Calculated properties

formula; space group; case; method; remark; calculated minimum vertical gap between the valence and conduction bands [eV]; experiment
cubic CaTiO3; -; -; HSEsol; -; 3.91; CaTiO3 (orthorhombic perovskite, Pnma): smallest direct gap 3.5 eV (Gamma-Gamma, approximate)
K3Ta2AsS11; Cc, monoclinic; -; r2SCAN+rVV10; -; 2.17; optical gap 2.21 eV (powder, electronic absorption spectroscopy)
Zn2MoO4(SeO3); P2_1, monoclinic; geometry optimized with r2SCAN; QSGW; -; 7.41; -
LiInS2; Pna21; on the r2SCAN structure; QSGW with the vertex; -; 4.09; band gap 3.57 eV (orthorhombic wurtzite-type (beta-NaFeO2 type), single crystal, 300 K, optical absorption edge)
CsCu2I3; Cmcm, orthorhombic; structure relaxed with r2SCAN+rVV10; DD-RSH-CAM with spin-orbit coupling; -; 4.46; -
wurtzite MgTe; P6_3mc, hexagonal; structure relaxed with r2SCAN+rVV10; r2SCANh; -; 3.69; band gap 3.49 eV (β, wurtzite, direct)
marcasite-type OsP2; -; geometry optimized with r2SCAN; B3LYP; -; 2.20; -
gamma-WO3; -; geometry optimized with r2SCAN; G0W0@r2SCAN; -; 3.12; smallest direct gap 3.5 eV (direct optical gap, photoelectrochemical)
wulfenite (PbMoO4); -; geometry optimized with r2SCAN; HSE06 with spin-orbit coupling; -; 3.73; -
NbBr5; P-1, triclinic; -; B3LYP; it relaxed far from the starting structure; 3.07; -
scheelite-type CaMoO4; -; -; DFT-PBE; -; 3.38; band gap 3.79 eV (tetragonal scheelite, powder, UV-vis diffuse reflectance)
half-Heusler GdPdBi; -; -; DFT-r2SCAN; -; 0.23; band gap 0.08 eV (polycrystal, Arrhenius slope of high-temperature resistivity)
chalcopyrite CuFeS2; -; geometry optimized with r2SCAN; HISS; -; 2.19; CuFeS2 (I-42d): smallest direct gap 0.76 eV (film, spectroscopic ellipsometry)
rhombohedral TiF3; -; -; DFT-r2SCAN; -; 0.39; -
anduoite (RuAs2); -; geometry optimized with r2SCAN; G0W0@HSE06; -; 1.33; -
M'-YTaO4; -; geometry optimized with r2SCAN; B3LYP; -; 6.41; YTaO4 (C2/c): band gap 5.0 eV (transmittance)
Cs3Nb2AsSe11; Cc; -; HSE06+D3; -; 2.04; -
spinel Sn3N4; Fd-3m, cubic; geometry optimized with r2SCAN; DFT-HSE06; -; 1.64; band gap 1.55 eV (γ, spinel)
Cs2Ba3(P2O7)2; P2_12_12_1, orthorhombic; -; HSEsol; -; 6.62; -
zinc-blende CdTe; F-43m, cubic; -; HSE06, corrected for spin-orbit coupling; -; 1.19; band gap 1.5 eV (sphalerite, at Γ)
BaHo2ZnO5; Pnma, orthorhombic; -; revPBE; 4f levels left out; 3.09; -
spinel HgCr2S4; -; -; r2SCAN+rVV10; -; 0.46; optical gap 1.4 eV (spinel, 298 K)
ZnSc2S4; Fd-3m, cubic; -; PBE0; -; 2.26; optical gap 2.1 eV (spinel, optical absorption)
Ba2BiFeS5; Pnma; -; PBE0; -; 3.07; band gap 1.28 eV (orthorhombic Pnma, powder, UV-vis-NIR absorption)